Simulation summary

1. wurtzite indium phosphide(10$\bar{1}$0) slab (P6$_3$mc), 14.3 Å thick film: LDA electron affinity 4.38 eV [experiment: InP (zincblende, F-43m): electron affinity 4.38 eV]
2. AgGaNBr(11$\bar{2}$0) slab (R3m), 10.0 Å thick film: optB86b-vdW ionization potential 6.35 eV
3. Co (cobalt), (110) slab, ca. 9 Å thick, outermost cobalt exchanged for iron: PBEsol mean distance to the nearest neighbour 2.405 Å, height between the outermost atoms 7.249 Å, distance from a replaced site to the nearest atom of the rest of the film 2.390 Å
4. NaKCl$_2$ (R$\bar{3}$m), neutral sodium-site vacancy (VNa), vs. pure elements, 28 atoms/cell: SevenNet-l3i5 (machine-learned potential) formation energy 3.62 eV
5. AlInP$_2$ (P$\bar{4}$m2): r2SCAN volume 22.9 Å³ per atom
6. HfSn$_2$S$_6$ (C2/m), bromine atom occupying a sulfur lattice site (BrS) (next to 3 Sn), substitution level 1/18: r2SCAN theoretical widest gap near the Fermi level 0.763 eV, theoretical gap between filled and empty levels 0.000 eV
7. NiZnS$_4$ (P2$_1$/c): LDA density of states within about 0.4 eV of the Fermi level 0.477 states/eV per atom
8. ZrTiSi2 (Pmn21), (100) surface, 5.6 Å film: optB88-vdW density of states within about 0.2 eV of the Fermi level 0.539 states/eV per atom
9. Sr$_2$MgN$_2$ (I4/mmm): r2SCAN volume 20.2 Å³ per atom
10. rocksalt magnesium selenide, arsenic atom occupying a selenium lattice site (AsSe), substitution level 1/16: PBEsol substitution energy 2.60 eV
11. Pd2Pt4Ge3 (Amm2), (010) surface, 11.6 Å film: AM05 density of states within about 0.2 eV of the Fermi level 0.307 states/eV per atom
12. Ti$_2$CS MAX phase(11$\bar{2}$0) slab, 7.9 Å thick film: PBEsol mean distance to the nearest neighbour 2.151 Å, distance between the film's outermost nuclei 6.985 Å, shortest distance between two atoms 2.047 Å
13. ScZnInO$_4$ (R3m), gallium atom occupying a zinc lattice site (GaZn), substitution level 1/4: PET-OMat-S+D3(BJ) (machine-learned potential) substitution energy -0.33 eV
14. C (carbon) (Fd$\bar{3}$m), substitutional boron dopant (BC), substitution level 1/54: PBEsol substitution energy 1.26 eV
15. CaN$_2$ (calcium diazenide) (I4/mmm), (1 0 0)-oriented surface, 9.0 Å thick film: PBEsol density of states within about 0.2 eV of the Fermi level 0.582 states/eV per atom
16. SnSi$_2$CGe$_2$(0 1 0) slab (Imm2), 5.8 Å thick film: LDA surface energy 1.21 J/m²